{"formula": "Hf2ZrNbO8", "sg": "Pmm2", "xc": "LDA", "volume [Å³ per atom]": 10.4}
{"formula": "rock salt silver fluoride", "sg": "Fm-3m", "experimental value": "volume 14.89 Å³/atom (diffraction)", "xc": "SCAN", "volume [Å³ per atom]": 14.7}
{"formula": "CoVSe4", "sg": "Cmmm", "case": "at 5 GPa", "xc": "PET-MAD-S 1.6 (machine-learned potential)", "volume [Å³ per atom]": 18.2}
{"formula": "LaPd2Sb2", "sg": "P4/nmm", "case": "-0.5% (100) biaxial strain", "xc": "r²SCAN", "volume [Å³ per atom]": 22.9}
{"formula": "HfTa2NbC4", "sg": "Cm", "case": "-1.5% biaxial strain in the (001) plane", "xc": "LDA", "volume [Å³ per atom]": 10.8}
{"formula": "moncheite (platinum ditelluride)", "experimental value": "volume 24.43 Å³/atom (diffraction)", "xc": "optB88-vdW", "volume [Å³ per atom]": 27.0}
{"formula": "PrBiTe2Cl2", "sg": "P4mm", "case": "uniaxially strained by +0.5% along [110]", "xc": "PBE+D3(BJ)", "volume [Å³ per atom]": 27.4}
{"formula": "AlBN2", "sg": "Imm2", "case": "+1.6% uniaxial strain along [010]", "xc": "r²SCAN+D3(BJ)", "volume [Å³ per atom]": 9.7}
{"formula": "ZrTi3Si3Ge", "sg": "Pm", "case": "-2.4% biaxial strain in the (001) plane", "xc": "PBEsol", "volume [Å³ per atom]": 15.1}
{"formula": "GaAl", "sg": "R-3m", "case": "-2% (0001) biaxial strain", "xc": "PET-OMAD-S (machine-learned potential)", "volume [Å³ per atom]": 16.4}
{"formula": "Sn5Ge7", "sg": "C2", "xc": "PBEsol", "volume [Å³ per atom]": 24.2}
{"formula": "Rb3Ge3Br2ClI6", "sg": "Cm", "xc": "MACE-MPA-0+D3(BJ) (machine-learned potential)", "volume [Å³ per atom]": 39.0}